DFT results

When calcite-type MgCO3 is calculated with optB88-vdW, the isotropic shear modulus is 68.5 GPa, the isotropic Young's modulus is 171 GPa, the isotropic Poisson's ratio is 0.246, the elastic constant C11 is 257 GPa, the elastic constant C12 is 72.9 GPa and the elastic constant C13 is 58.1 GPa. In experiments on it, the shear modulus is 67.93 GPa (calcite type, 298 K, Hill average from measured single-crystal stiffnesses, ultrasonic pulse), the Young's modulus is 169.7 GPa (magnesite), the Poisson's ratio is 0.251 (calcite type, 298 K, Hill average of single-crystal stiffnesses, ultrasonic pulse), the C11 is 262 GPa (Brillouin scattering), the C12 is 75.6 GPa (ultrasonic) and the C13 is 58.8 GPa (magnesite, 298 K). We ran PBE+D3 on cubic CsPbCl3 (space group Pm-3m) and found that its isotropic shear modulus is 10.1 GPa, its isotropic Young's modulus is 26.6 GPa, its isotropic Poisson's ratio is 0.315, its elastic constant C11 is 55.7 GPa, its elastic constant C12 is 8.0 GPa and its elastic constant C13 is 8.0 GPa. As measured, it has a shear modulus of 5.67 GPa (cubic perovskite, 323 K, Hill average of single-crystal constants, pulse ultrasonic elastic constants) and a Poisson's ratio of 0.373 (cubic perovskite, 323 K, Hill average of single-crystal constants, pulse ultrasonic elastic constants).